DFT results

Within HSE06@PBE, ilmenite-type LiNbO$_3$ (R$\bar{3}$) is found to have a calculated lowest direct band-gap energy E$_{dir}$ of 5.860 eV. When LiNbO3 (R3c) is measured, the smallest direct gap is 4.12 eV (optical absorption).
Pt$_4$S$_3$Se$_3$Te$_2$ (Pm) (under uniaxial strain of -0.8% in the [010] direction) was studied in DFT (PBEsol), where its distance from platinum to the furthest atom in its first coordination sphere equals 2.675 Å and its average strain perpendicular to the loading direction equals 0.443 %.
hexagonal LiO (P63/mmc) (-1.5% biaxial strain in the (0001) plane) was studied in DFT (PBEsol), where its lowest q = 0 optical phonon frequency ν$_{opt}$ (minus sign if imaginary) equals 136.5 cm-1, its ε$_∞$ (isotropic average) equals 3.225, its polarization-averaged long-wavelength refractive index equals 1.796 and its linear birefringence (e-ray index minus o-ray index) equals 0.347.
Within DFT (PBEsol), wurtzite AlP (P6$_3$mc) is found to have a lowest q = 0 optical phonon frequency ν$_{opt}$ (minus sign if imaginary) of 99.15 cm-1 and an ε$_∞$ (isotropic average) of 8.420. When AlP (cubic, F-43m) is measured, the electronic permittivity is 7.4.